At the PBE level, Ge2N2O [Cmc21] shows a calculated bandgap energy of 2.55 eV. At the LDA level, IrPtGeSi [Pmc2_1, no. 26] shows a calculated bandgap energy of 0.00 eV. According to HSE06@PBE, the (100) surface of HfGeO4 [Cmmm, no. 65] (slab thickness = 9.9 Å) has a calculated bandgap energy of 2.21 eV. At the HSE06@PBE level, the (010) surface of GeSi7 [Cmm2] (19.0 Å film, hydrogen-capped) shows a calculated bandgap energy of 0.99 eV. According to PBE+D3(BJ), In2SeS [Cm] has a calculated bandgap energy of 0.54 eV. At the HSE03 level, a sheet of Sn2Si2S2Te3Se3 shows a calculated bandgap energy of 0.00 eV. Experimentally, bulk ScNbO4 (monoclinic wolframite-type, P2/c) has a band gap of 4.8 eV (powder, UV-vis diffuse reflectance). At the PBEsol level, the (001) surface of monoclinic wolframite ScNbO4 (slab thickness = 10.1 Å) shows a calculated bandgap energy of 3.05 eV. In the lab, BiSb3Te6 (alloy, R-3m) shows a band gap of 0.17 eV (FTIR absorption edge). At the LDA (VWN) level, BiSb3Te6 [Pm, no. 6] (remark: doubtful: the gap is so narrow that the bands may be crossed or inverted) shows a calculated bandgap energy of 0.05 eV. At the PBE0 level, LaBiScAlO6 [I-4, no. 82] shows a calculated bandgap energy of 4.18 eV. At the r2SCAN level, the (010) surface of Sn2Ge2C [Cm] (7.9 Å film) shows a calculated bandgap energy of 0.21 eV. At the PBEsol level, Cs3AgO [P6_3/mmc, no. 194] shows a calculated bandgap energy of 1.48 eV. According to PBEsol, a sheet of SnPtSe4 has a calculated bandgap energy of 0.80 eV.